DFT results

Li6ZnCl8 (Fm-3m); PBE0@PBE; calculated widest gap near the Fermi level: 6.855 eV; calculated gap between filled and empty levels: 6.855 eV
indium aluminum phosphide (InAlP2) (P3m1), Zn(Al) defect (site 1 of 3), with 16.7% zinc; GGA-PBEsol; calculated widest gap near the Fermi level: 0.272 eV; calculated gap between filled and empty levels: 0.000 eV [lab value: Al0.5In0.5P (alloy, F-43m): smallest direct gap 2.61 eV (film, 6e+17 carriers per cm³, p-type cladding layer in laser structure, photoreflectance)]
NaV3O8 (P21/m); RPBE; calculated widest gap near the Fermi level: 1.617 eV; calculated gap between filled and empty levels: 1.617 eV
cubic MnZrF6, Nb(Zr) defect, sublattice concentration 1/4; GGA-PBE (remark: doubtful); calculated widest gap near the Fermi level: 1.547 eV; calculated gap between filled and empty levels: 0.000 eV
Ta2O5 (Cm); r²SCAN; calculated widest gap near the Fermi level: 3.537 eV; calculated gap between filled and empty levels: 3.537 eV [lab value: Ta2O5 (phase not stated): band gap 4.0 eV]
InGaAlP3 (P3m1); GGA-PBEsol; calculated widest gap near the Fermi level: 0.938 eV; calculated gap between filled and empty levels: 0.938 eV
hafnium zirconium titanium oxide (HfZr2TiO8) (I-4), Sb(Ti) defect, sublattice concentration 1/4; GGA-PBEsol; calculated widest gap near the Fermi level: 2.235 eV; calculated gap between filled and empty levels: 0.052 eV
zinc blende GaP (F-43m), Te(P) defect, sublattice concentration 1/16; PBE+D3(BJ); calculated widest gap near the Fermi level: 1.331 eV; calculated gap between filled and empty levels: 0.000 eV [lab value: undoped GaP (zinc-blende, F-43m): band gap 2.3 eV (indirect)]
lead tin oxide (Pb2SnO3) (P21/m); rev-vdW-DF2; calculated widest gap near the Fermi level: 0.522 eV; calculated gap between filled and empty levels: 0.522 eV
GeSi3O8 (C2/m), neutral V(O) defect (site 3 of 3), supercell of 36 atoms; LAK; calculated widest gap near the Fermi level: 4.058 eV; calculated gap between filled and empty levels: 4.058 eV
scandium aluminum oxide (ScAl3O6) (R3), neutral V(O) defect (site 1 of 2), supercell of 40 atoms; HSE03; calculated widest gap near the Fermi level: 3.622 eV; calculated gap between filled and empty levels: 3.622 eV
SnSi4C5 (P3m1), N(C) defect (site 4 of 5), with 6.67% nitrogen; GFN1-xTB (tight binding); calculated widest gap near the Fermi level: 1.792 eV; calculated gap between filled and empty levels: 0.000 eV
In2GaAlO6 (P-6m2); GGA-PBE; calculated widest gap near the Fermi level: 1.819 eV; calculated gap between filled and empty levels: 1.819 eV
wurtzite MgO, neutral H(i) defect, supercell of 36 atoms; GGA-PBEsol; calculated widest gap near the Fermi level: 3.259 eV; calculated gap between filled and empty levels: 0.000 eV [lab value: undoped MgO (rocksalt, Fm-3m): band gap 7.5 eV (approximate value)]
4H-PbI2, Bi(Pb) defect, sublattice concentration 1/8; HSE06 (remark: doubtful: the moment doesn't fit the electron count, so bands are partly filled on this k-mesh); calculated widest gap near the Fermi level: 2.230 eV; calculated gap between filled and empty levels: 0.000 eV; net spin moment of the cell: 0.500 μB; largest spin moment on one atom: 0.183 μB [lab value: PbI2 (P63mc): band gap 2.54 eV (nanostructure, 6 nm, 4 K, band-edge exciton photoluminescence peak wavelength)]
Al2Se2ClBr (Pmm2), (001) biaxial strain ε∥ = -1.2%, ordered-cell indexing; PBE+D3(BJ); calculated widest gap near the Fermi level: 1.081 eV; calculated gap between filled and empty levels: 1.081 eV